| Crystal | Symmetry | Functional | Remark | Atomic volume [Å³/atom] | lab value |
|---|---|---|---|---|---|
| hexagonal AlYO<sub>3</sub> | - | vdW-DF3-opt2 | - | 11.8 | volume 12.34 Å³/atom (diffraction) |
| orthorhombic thallium mercury chloride TlHgCl<sub>3</sub> | Pnma | vdW-DF2 | - | 31.0 | - |
| chalcopyrite CdGeAs<sub>2</sub> | I-42d | revTPSS | - | 25.3 | - |
| zircon-type VLuO<sub>4</sub> | - | MS2 | - | 12.8 | volume 12.80 Å³/atom (298 K, diffraction) |
| ZnB₁₂O₁₄(OH)₁₀ | P2₁/c, No. 14 | r²SCAN+D4 | - | 8.8 | volume 8.94 Å³/atom (296 K, diffraction) |
| rock-salt YS | - | LAK | - | 21.8 | volume 20.65 Å³/atom (diffraction) |
| Tl2BiP2S7 | C2/c | GGA-PBE | - | 28.3 | volume 25.30 Å³/atom (175 K, diffraction) |
| 312 MAX phase Ti<sub>3</sub>GeC<sub>2</sub> | - | vdW-DF3-opt2 | - | 12.2 | - |
| A15 Nb3Al | Pm-3n | GGA-PBE | - | 17.5 | - |
| B20 GaPd | - | BEEF-vdW | - | 15.7 | volume 14.68 Å³/atom (295 K, diffraction) |
| wurtzite ZnS | P6<sub>3</sub>mc | rVV10 | - | 20.3 | volume 19.81 Å³/atom (diffraction) |
| matlockite-type LaOCl | - | r²SCAN+D4 | - | 19.4 | volume 19.46 Å³/atom (diffraction) |
| monoclinic LaCsP<sub>4</sub>O<sub>12</sub> | P2<sub>1</sub> | vdW-DF2 | - | 17.2 | volume 16.23 Å³/atom (293 K, diffraction) |
| CsTa3O6(SeO3)2 | P-3m1 | optB88-vdW | - | 15.7 | volume 15.47 Å³/atom (293 K, diffraction) |
| brownmillerite-type Co<sub>2</sub>Sr<sub>2</sub>O<sub>5</sub> | Ima2 | rev-vdW-DF2 | - | 12.9 | volume 13.36 Å³/atom (diffraction) |
| tetragonal ThOS | P4/nmm | GGA-PBE | - | 17.9 | volume 17.66 Å³/atom (diffraction) |
| hexagonal intermetallic Y<sub>5</sub>Sn<sub>3</sub> | P6<sub>3</sub>/mcm | r²SCAN | - | 28.7 | volume 28.03 Å³/atom (diffraction) |
| CsCl-type CsI | Pm-3m | PBEsol, at 300 K with vibrations, on the crystal relaxed again in that | - | 48.0 | volume 47.62 Å³/atom (diffraction) |
| CoP2 | P21/c | revPBE | - | 13.3 | - |
| K3B6O10Br | R3m | r²SCAN+D3 | - | 12.9 | volume 13.08 Å³/atom (293 K, diffraction) |
| tetragonal yttrium chromium oxide YCrO<sub>4</sub> | I4<sub>1</sub>/amd | PBE+U | - | 13.5 | volume 13.17 Å³/atom (diffraction) |
| C40 NbSi<sub>2</sub> | - | RPBE | - | 14.9 | volume 14.60 Å³/atom (diffraction) |
| cubic ruthenium vanadium germanide Ru<sub>2</sub>VGe | Fm-3m | revPBE | - | 13.8 | - |
| CuN3 | I41/a | rev-vdW-DF2 | - | 13.2 | - |
| orthorhombic cesium terbium cadmium selenide CsTbCdSe<sub>3</sub> | Cmcm | vdW-DF2 | - | 34.7 | volume 31.23 Å³/atom (153 K, diffraction) |
| FeSi-type CrSi | - | RPBE | - | 12.4 | volume 12.33 Å³/atom (diffraction) |
| CsCl-type AgLa | - | optB88-vdW | - | 27.6 | volume 26.58 Å³/atom (diffraction) |
| PbCrO4 | P21/c | PBE+D3 | D3 may have made this false | 14.9 | volume 14.62 Å³/atom (diffraction) |
| monoclinic SnBa<sub>2</sub>CsS<sub>4</sub>Cl | P2<sub>1</sub>/c | B3LYP | - | 33.4 | volume 30.44 Å³/atom (153 K, diffraction) |
| orthorhombic indium telluride In<sub>4</sub>Te<sub>3</sub> | Pnnm | BLYP | it relaxed far from the starting structure | 39.5 | volume 31.62 Å³/atom (diffraction) |
| α-Sm | R-3m | rev-vdW-DF2 | - | 32.5 | volume 33.12 Å³/atom (diffraction) |
| rock-salt ThN | - | OFR2 | - | 16.9 | volume 17.01 Å³/atom (diffraction) |